Q: What does DFT (PBEsol) give for ZnTa2O6 in P42/mnm (+1% biaxial strain in the (100) plane)?
A: The mean atomic volume is 11.6 Å³/atom.
When unstrained ZnTa2O6 (Pbcn) is measured, the volume is 11.32 Å³/atom (diffraction).

Task: estimate the AM05 result for SrPd4O8 in R-3m (+3% biaxial strain in the (0001) plane).
Answer: mean atomic volume 15.3 Å³/atom

Task: estimate the DFT-LDA result for TiSnPt2S8 in #10 (remark: doubtful: it relaxed to a cell whose proportions differ from the given one's by over 8%).
Answer: mean atomic volume 18.2 Å³/atom

Q: What does HSE06 hybrid DFT give for L12 Pd3Sn in #221?
A: The mean atomic volume is 16.0 Å³/atom.
As measured, Pd3Sn (Pm-3m) has a volume of 15.71 Å³/atom (diffraction).

Task: estimate the OFR2 result for Li2PbCrO4 in #121.
Answer: mean atomic volume 11.9 Å³/atom

Task: estimate the MS-PBEl result for Hf6WSi in #200.
Answer: mean atomic volume 19.5 Å³/atom

Q: What does DFT (PBEsol) give for In2Ga5PSb6 in #160 (+3.6% [0001] uniaxial strain)?
A: The mean atomic volume is 29.6 Å³/atom.

Q: What does HSE06 hybrid DFT give for U2Zr in #191?
A: The mean atomic volume is 20.5 Å³/atom.

Q: What does r²SCAN-L give for SrScAg2Ga2 in #164 (+0.75% [0001] uniaxial strain)?
A: The mean atomic volume is 22.4 Å³/atom.

Task: estimate the DFT (PBEsol) result for Fe6GaGe in #123 ((001)-plane biaxial strain: -1.5%).
Answer: mean atomic volume 11.5 Å³/atom

Task: estimate the rVV10 result for Pb7SiC4 in #156 (at a pressure of 4 GPa).
Answer: mean atomic volume 23.3 Å³/atom

Task: estimate the DFT (PBEsol) result for Cd6SnS3Se4 in #8 ((001)-plane biaxial strain: +2%).
Answer: mean atomic volume 22.2 Å³/atom